Calculated properties

## hexagonal Sc2SbBi (P63/mmc)
optB86b-vdW results
density of states within about 0.2 eV of the Fermi level: 0.235 states/eV per atom

## SrZrF6 (Fm-3m)
GGA-PBEsol results
bulk modulus: 51 GPa

## AlSiCN (P3m1), -3% biaxial strain in the (11-20) plane
GGA-PBEsol results
computed band gap: 2.93 eV

## gamma-TaNO, +1.2% biaxial strain in the (100) plane
r²SCAN results
volume: 13.6 Å³ per atom
expt.: unstrained TaNO (C2/m): volume 13.51 Å³/atom (diffraction)

## monoclinic TaMo2N (tantalum molybdenum nitride) (C2/m)
vdW-DF3-opt1 results
energy of formation: -0.49 eV per atom

## tetragonal Cs2BaPtO4 (cesium barium platinum oxide) (I-4m2)
MACE-MPA-0 (machine-learned potential) results
energy of formation: -1.47 eV per atom

## monoclinic Cs2ThSnS4 (cesium thorium tin sulfide) (P2/m)
GGA-PBEsol results
static permittivity: 24.8

## Ti6PdPt (Pm-3), +2.25% biaxial strain in the (110) plane, other dimensions held
HSE results
lowest optical phonon at the zone centre (negative if imaginary): 116.0 cm⁻¹

## baddeleyite-type hafnium dioxide, +3% shear strain between [100] and [010]
r2SCAN+SOC results
computed smallest direct gap: 4.657 eV
expt.: unstrained HfO2 (monoclinic, P21/c): smallest direct gap 5.61 eV (powder, 300 K, diffuse reflectance)

## rhombohedral magnesium germanium nitride (R-3m)
GGA-PBEsol results
remark: without LO-TO splitting
top optical phonon: 947 cm⁻¹

## orthorhombic ordered Ba0.5Sr0.5AgGe3 (Amm2)
GGA-PBEsol results
density of states within about 0.4 eV of the Fermi level: 0.284 states/eV per atom
highest zone-centre vibration of the computed cell: 210.0 cm⁻¹
energy of mixing from SrAgGe3 and BaAgGe3 in the I4mm structure: 0.971 meV/atom

## rhombohedral ordered InAs0.25Sb0.75 (R3m)
GGA-PBEsol results
lowest optical phonon at the zone centre (negative if imaginary): 27.72 cm⁻¹

## monoclinic Mo2WSe6 (molybdenum tungsten selenide) (Cm), at 1.5 GPa
PET-OMat-S+D3(BJ) (machine-learned potential) results
lowest optical phonon at the zone centre (negative if imaginary): 120.3 cm⁻¹

## orthorhombic Al5Bi3Se3 (aluminum bismuth selenide) (Pmm2)
MS1 results
hole mass (harmonic mean over directions): 0.135 m_e

## RuB (P-6m2), +2% biaxial strain in the (10-10) plane
r²SCAN results
density of states within about 0.2 eV of the Fermi level: 0.268 states/eV per atom
mean Fermi velocity: 6.803 10⁵ m/s
energy relative to the unstrained cell: 17.17 meV/atom
mean in-plane stress, positive in tension: 13.19 GPa

## orthorhombic YHfNO2 (I212121)
r²SCAN results
mean electron mass: 0.57 electron masses

## rhombohedral Rb2AuBr (rubidium gold bromide) (R-3m)
GAM results
elastic constant C13: 9.22 GPa
elastic constant C33: 16.65 GPa
elastic constant C44: 8.84 GPa
Poisson's ratio (Hill average): 0.285
longitudinal speed of sound in a polycrystal: 2.154 km/s
transverse speed of sound in a polycrystal: 1.180 km/s

## tungstenite (tungsten disulphide) (P63/mmc), +1.5% biaxial strain in the (0001) plane, other dimensions held
DD-RSH-CAM results
computed band gap: 1.42 eV
expt.: unstrained WS2 (P63/mmc): band gap 1.32 eV (indirect, bulk)

## trigonal ordered Mg0.25Cd0.5Hg0.25S (P3m1)
GGA-PBEsol results
bulk modulus: 60 GPa

## tetragonal Ta-Cr-Ir compound Ta2CrIr (P4/mmm), -1.2% biaxial strain in the (001) plane
r²SCAN results
strain normal to the (001) plane: 1.508 %

## CuAgGe2N2O2 (Pm)
HSE results
computed smallest direct gap: 2.805 eV

## trigonal ordered In0.25Ga0.75P0.5Sb0.5 (P3m1), +3% biaxial strain in the (0001) plane, other dimensions held
GGA-PBEsol results
computed band gap: 0.00 eV

## tetragonal ordered Hf0.25Zr0.75TaN (I4mm)
GGA-PBEsol results
volume: 14.1 Å³ per atom

## monoclinic Pd-Au-Sn compound PdAu4Sn (C2/m), +1.5% biaxial strain in the (010) plane
DFT-LDA results
volume: 17.3 Å³ per atom

## cubic Zr-Ir-Co-Al compound ZrIrCoAl (F-43m), +2.4% biaxial strain in the (001) plane
MACE-MPA-0 (machine-learned potential) results
energy relative to the unstrained cell: 9.675 meV/atom
mean in-plane stress, positive in tension: 4.540 GPa

## α-silver gallium oxide, +4.5% shear strain between [11-20] and [0001]
HSE results
remark: without LO-TO splitting
top optical phonon: 673 cm⁻¹
expt.: unstrained AgGaO2 (3-layer polytype, R-3m): highest zone-centre phonon 674 cm⁻¹ (powder, Raman)

## β-cristobalite silicon dioxide (I-42d), +3% biaxial strain in the (110) plane
HSE results
lattice constant a: 5.080 Å
lattice constant c: 7.547 Å
density: 2.050 g/cm³
mean distance to the nearest neighbour: 1.612 Å
shortest distance from O to its first shell of neighbours: 1.612 Å
longest distance from O to its first shell of neighbours: 1.612 Å
expt.: unstrained SiO2 (amorphous, fused quartz fiber): density 2.2 g/cm³; unstrained SiO2 (β-cristobalite, I-42d): a = 5.07, c = 7.17 Å

## trigonal ordered Rb0.5K2.5P (P3m1)
rSCAN results
remark: doubtful
hole mass (harmonic mean over directions): 1.754 m_e

## In4C2SSe (I-4)
HSE results
mean electron mass: 0.10 electron masses

## tetragonal Ba-Sr-La-Ca compound Ba2SrLa3Ca6 (I4mm)
r²SCAN results
density: 3.064 g/cm³
mean distance to the nearest neighbour: 3.839 Å
lattice constant a: 6.204 Å
lattice constant c: 28.71 Å
mean distance from Sr to its 14 nearest neighbours: 4.130 Å
mean distance from La to its 14 nearest neighbours: 4.079 Å

## trigonal Li3LaAs2 (lithium lanthanum arsenide) (P-3m1)
HSE results
lowest optical phonon at the zone centre (negative if imaginary): 107.1 cm⁻¹

## rhombohedral Ga2Al5As5P2 (R3m)
GGA-PBEsol results
transverse speed of sound in a polycrystal: 3.327 km/s
elastic Debye temperature: 392.7 K